Simulation summary

tetragonal Ge1 Mo1 Y1 in P4/nmm, No. 129 by DFT-PBEsol (remark: without LO-TO splitting) => top optical phonon 254 cm-1
orthorhombic Pb1 Se1 Sn1 Te1 in Pmn21, No. 31 by rVV10 => density 6.803 g/cm³, mean distance to the nearest neighbour 2.961 Å, lattice constant a 4.488 Å, lattice constant b 12.35 Å, lattice constant c 4.691 Å, mean distance from the Pb site to its 3 nearest neighbours 3.131 Å
monoclinic Hf2 S2 Se4 Sn1 in C2, No. 5 by PET-OMat-S+D3(BJ) (machine-learned potential) => shear modulus (Hill average) 20.57 GPa, Young's modulus (Hill average) 51.72 GPa, Poisson's ratio (Hill average) 0.257
hexagonal Ba1 Ge1 O6 Te1 in P-6c2, No. 188 by SevenNet-l3i5 (machine-learned potential) => elastic constant C44 29.61 GPa, Poisson's ratio (Hill average) 0.299, longitudinal speed of sound in a polycrystal 5.265 km/s, transverse speed of sound in a polycrystal 2.818 km/s, elastic Debye temperature 378.0 K
TiNi2Pt2 in C2/m by SevenNet-l3i5 (machine-learned potential) => energy of formation -0.59 eV/atom
Na2ThBr5Cl in Cm by rVV10 => volume 32.1 Å³/atom
tetragonal Ge2 Nb1 Sb2 Zr1 in P4mm, No. 99 by MACE-MPA-0 (machine-learned potential) => energy of formation -0.48 eV/atom
tetragonal Ba1 Cu2 O2 in I41/amd, No. 141, +2.25% shear strain between [001] and [100] by r2SCAN+D3(BJ) (remark: without LO-TO splitting) => top optical phonon 617 cm-1
hexagonal Sc1 Ti5 in P-62m, No. 189 by DFT-r2SCAN => volume 18.3 Å³/atom
wurtzite CdSe, +1% uniaxial strain along [1-100] by DFT-r2SCAN => mean transverse strain -0.360 %
trigonal Ba1 S3 Sn2 in P-3m1, No. 164 by WC => computed smallest direct gap 0.551 eV
tetragonal Mg1 O4 S1 in I-4, No. 82 by DFT-HSE06 => computed band gap 7.38 eV
orthorhombic Au1 Cu1 Rh1 Zn1 in Pmmm, No. 47 by DFT (LDA) (remark: doubtful: it relaxed to a cell whose proportions differ from the given one's by over 8%) => energy of formation -0.21 eV/atom
In2GaAlP3Sb in Cm, -2% biaxial strain in the (001) plane by DFT-HSE06 (remark: without LO-TO splitting) => top optical phonon 401 cm-1
trigonal C4 Si1 Ta2 W1 in P3m1, No. 156, +0.8% biaxial strain in the (0001) plane by MACE-MPA-0 (machine-learned potential) => energy relative to the unstrained cell 1.136 meV/atom, mean in-plane stress, positive in tension 1.800 GPa
tetragonal Be2 Mg1 S4 Zn1 in P-42m, No. 111 by DFT (LDA) => volume 16.8 Å³/atom
trigonal Ba1 Ca1 O6 Os1 in P3, No. 143 by DFT-PBEsol => transverse speed of sound in a polycrystal 2.360 km/s, elastic Debye temperature 334.3 K
K3AgO2 in Ibam by DFT-r2SCAN => volume 20.4 Å³/atom; vs experiment: K3AgO2 (P212121): volume 21.24 Å³/atom (diffraction)
monoclinic Cu1 In1 Mg1 S2 Te1 in Cm, No. 8 by HISS => computed band gap 1.16 eV
tetragonal O4 Sb1 Y1 in I41/a, No. 88 by HISS (remark: doubtful: the cell is unstable against strain in DFT) => elastic constant C44 45.73 GPa, Poisson's ratio (Hill average) 0.340, longitudinal speed of sound in a polycrystal 6.050 km/s, transverse speed of sound in a polycrystal 2.982 km/s, elastic Debye temperature 431.2 K
orthorhombic Cd3 Hg2 S4 Te1 in Imm2, No. 44, at 1 GPa by N12 => volume 26.5 Å³/atom
rhombohedral Bi2Se3 in R-3m, No. 166, +2.4% uniaxial strain along [11-20] by GFN1-xTB (tight binding) => energy relative to the unstrained cell 2.260 meV/atom, uniaxial stress, positive in tension 1.185 GPa
rhombohedral Au1 Rh1 S2 in R-3m, No. 166 by DFT-r2SCAN => mean electronic relative permittivity 12.38, long-wavelength refractive index (mean over directions) 3.519
tetragonal Ag1 Cd1 Y2 in P4/mmm, No. 123 by SG4 (remark: without LO-TO splitting) => top optical phonon 147 cm-1